Computed values

DFT-PBEsol predicts that Na2IBr (#123) has a bulk modulus B of 19 GPa.
rev-vdW-DF2 predicts that graphite (carbon) (#194) (+2.4% biaxial strain parallel to (0001)) has a bulk modulus B of 127 GPa. Measurements on C (graphite, P63/mmc) find a bulk modulus of 33.8 GPa (high-pressure compression).
DFT-PBE gives yttrium monosulfide (#225) (in the unit cell of YSe) a bulk modulus B of 51 GPa. When unstrained YS (Fm-3m) is measured, the bulk modulus is 93 GPa.
DFT-PBEsol predicts that VNbC (#156) (in the unit cell of TaNbC) has a bulk modulus B of 124 GPa.
DFT-PBEsol predicts that CuAu-ordered InGaP2 (-2% biaxial strain parallel to (001)) has a bulk modulus B of 82 GPa.
TPSS predicts that MgAgSn (#216) has a bulk modulus B of 60 GPa.
PET-OMAD-S (machine-learned potential) gives In2PSb (P-4m2) a bulk modulus B of 51 GPa.
PET-OMAD-S (machine-learned potential) gives AlB2-type MgB2 (P6/mmm) a bulk modulus B of 153 GPa. Measurements on it find a bulk modulus of 142.5 GPa (ceramic, resonant ultrasound spectroscopy).